Formula	Symmetry	Case	Method	Formation energy [eV per atom]	measured
gallium phosphite (Ga2(HPO3)3)	Pm	-	PBE	-1.63	-
PrLuSe3	Cmcm	-	r2SCAN+rVV10	-2.18	-
ThIrPdPt	Pmmm	-	r²SCAN	-0.90	-
vacancy-ordered double perovskite caesium hafnium iodide	-	-	r2SCAN+rVV10	-1.46	-
Si2O2NF	P21	-	optB86b-vdW	-2.46	-
Ar2K2PtS2	Cmmm	-	r²SCAN	-0.60	-
CsCdBr3	Pnma	-	HSEsol	-1.41	CsCdBr3 (P63/mmc): formation enthalpy -743 kJ/mol (powder, 298.1 K, solution calorimetry)
KNb3O8	Pmmn	-	r2SCAN+rVV10	-2.87	-
TaRe2P2	Pmm2	-	PBE	-0.28	-
ZrNi4Si2	P42/mnm	-	r²SCAN	-0.67	-
BaNbN2	P4/nmm	-	r²SCAN	-1.15	-
MgCo6B6	Cmmm	-	r²SCAN	-0.23	-
CsSbB2O6	Cc	-	r2SCAN+rVV10	-2.24	-
MgMn19O20	I-4	-	r2SCAN+U	-2.01	-
Mg2Ni3O8	C2/m	no spin	r2SCAN+U	-1.46	-
Mo4NiSiB2	I4/mcm	-	PBE	-0.38	-
K3Hg2Sc3O8	P-1	-	r²SCAN	-2.37	-
iron(III) tellurite (Fe2(TeO3)3)	P63/m	-	r2SCAN+U	-1.33	-
pyrite-type magnesium ditelluride	-	-	r2SCAN+rVV10	-0.72	-
LiSc5S8	P-1	-	r²SCAN	-2.14	-
ThC6	R-3m	-	r²SCAN	-0.02	-
Si5N2S3Cl10	P1	-	r2SCAN+D4	-1.21	-
Ca3P3N7	Cc	-	r²SCAN	-1.06	-
Mg3Be2Te5	Cmc21	-	r2SCAN+rVV10	-0.77	-
Zn3CoO4	Pmn21	-	r²SCAN	-1.50	-
LaPt	Pnma	-	PBE	-1.16	LaPt (Cmcm): formation enthalpy -199 kJ/mol (298 K, high temperature calorimetry)
Sm2Zn7Sb7	R3m	-	r²SCAN	-0.37	-
NaZn2(BO3)Cl2	R32	-	r2SCAN+rVV10	-1.98	-
GdMg5Pt2	Immm	-	r²SCAN	-0.63	-
P2Te3	Cm	-	r2SCAN+rVV10	0.17	-
ThZrO4	P21/c	-	r²SCAN	-3.92	-
Cs3BiSe3	P213	-	r2SCAN+rVV10	-1.15	-